DFT results

| Compound | Symmetry | Case | lab value | Functional | Remark | Result |
|---|---|---|---|---|---|---|
| orthorhombic MnBiSe2Br | No. 62 | - | - | HSEsol | not the ground state | largest spin moment on one atom 4.636 μB |
| tetragonal In12Ga3SiN14 | No. 82 | - | - | PBEsol+D3(BJ) | - | largest spin moment on one atom 0.146 μB |
| rhombohedral barium molybdenum fluoride BaMoF6(11-20) surface | No. 166 | d_slab = 7.5 Å | - | r2SCAN+D3(BJ)-ATM | - | largest spin moment on one atom 1.224 μB |
| trigonal U2SbN2 | No. 164 | - | - | HSE06 | - | largest spin moment on one atom 1.361 μB |
| tetragonal CsCdCl2Br | No. 123 | neutral vacancy on the cesium sublattice, 40-atom supercell | - | DD-RSH-CAM | - | largest spin moment on one atom 0.055 μB |
| BaVSn2F8 | P-1 | (110) surface, 10.4 Å film | - | HISS | - | largest spin moment on one atom 2.431 μB |
| cubic cesium chromium fluoride Cs3CrF6 | No. 225 | - | - | DD-RSH-CAM | - | largest spin moment on one atom 2.654 μB |
| tetragonal zinc silver niobium sulfide ZnAg11Nb4S16 | No. 121 | - | - | BEEF-vdW | - | largest spin moment on one atom 0.302 μB |
| cubic cesium potassium nickel fluoride Cs2KNiF6 | No. 225 | - | - | HSE06 | - | largest spin moment on one atom 1.043 μB |
| rhombohedral bismuth ferrite | - | - | ordered moment 3.7 μB (perovskite, for Fe, neutron diffraction) | GGA-PBEsol | - | largest spin moment on one atom 3.389 μB |
| monoclinic strontium vanadium oxide SrV2O5 | No. 11 | - | - | GGA-PBEsol | - | largest spin moment on one atom 0.680 μB |
| dittmarite-type KH2MnPO5(100) surface | - | d_slab = 11.3 Å | - | GGA-PBEsol | not the ground state | largest spin moment on one atom 3.988 μB |
| monoclinic chromium manganese oxide Cr3MnO8 | No. 8 | - | - | r2SCAN+rVV10 | - | largest spin moment on one atom 2.695 μB |
| monoclinic manganese titanium sulfide Mn2TiS4(010) surface | No. 8 | d_slab = 6.4 Å | - | HSE12 | - | largest spin moment on one atom 4.171 μB |
| monoclinic neodymium scandium oxide NdSc3O8 | No. 8 | - | - | PBEsol+U | - | largest spin moment on one atom 2.843 μB |
| calcite-type iron borate | - | - | ordered moment 4.7 μB (for Fe, 77 K) | r²SCAN | - | largest spin moment on one atom 3.940 μB |
| GdVO4 | I41/amd | - | - | mBEEF | - | largest spin moment on one atom 6.822 μB |
| hexagonal gadolinium copper germanide GdCuGe(11-20) surface | No. 194 | d_slab = 4.2 Å | - | GGA-PBEsol | - | largest spin moment on one atom 6.959 μB |
| tetragonal calcium iron oxide Ca4FeO5(100) surface | No. 87 | d_slab = 7.3 Å | - | r²SCAN | - | largest spin moment on one atom 3.449 μB |
| beta-lead dioxide | No. 136 | rhodium replacing lead, 1 out of 8 | - | MS0 | - | largest spin moment on one atom 0.689 μB |
| tetragonal sodium praseodymium titanium oxide NaPrTiO4 | No. 129 | - | - | LDA+U+SOC | - | largest spin moment on one atom 1.824 μB; largest orbital moment on one atom, in size 3.007 μB |
| K3CrH6 | Fm-3m | - | - | r2SCAN+rVV10 | - | largest spin moment on one atom 2.995 μB |
| copper molybdenum chloride Cu2MoCl6 | - | two-dimensional crystal | - | LDA | - | largest spin moment on one atom 1.963 μB |
| cubic cesium hexabromouranate(IV) | No. 225 | - | - | MS-PBEl | - | largest spin moment on one atom 2.105 μB |
| monoclinic palladium nickel fluoride Pd2NiF8 | No. 12 | - | - | HISS | not the ground state | largest spin moment on one atom 1.786 μB |
| Pr2O2Te | I4/mmm | - | - | HSEsol | - | largest spin moment on one atom 1.869 μB |
| tetragonal rubidium sodium manganese fluoride Rb2NaMnF6(100) surface | No. 139 | d_slab = 5.9 Å | - | r²SCAN | - | largest spin moment on one atom 3.386 μB |
| trigonal MoVS3Se | No. 156 | - | - | HISS | - | largest spin moment on one atom 1.267 μB |
| InNH5OF4 | P-1 | neutral H vacancy (site 2 of 5), 24-atom cell | - | r²SCAN | doubtful | largest spin moment on one atom 0.764 μB |
| nickel orthosilicate spinel | - | - | Ni2SiO4 (Pnma): ordered moment 2.08 μB (for Ni, the larger of two sites' moments, at 2 K, by neutron diffraction, on a powder) | GGA-PBEsol | - | largest spin moment on one atom 1.577 μB |
| GdDyV2O8 | I-4m2 | - | - | HSE06 | - | largest spin moment on one atom 6.843 μB |
| orthorhombic molybdenum bismuth oxide MoBiO4 | No. 30 | - | - | HSE06 | - | largest spin moment on one atom 0.807 μB |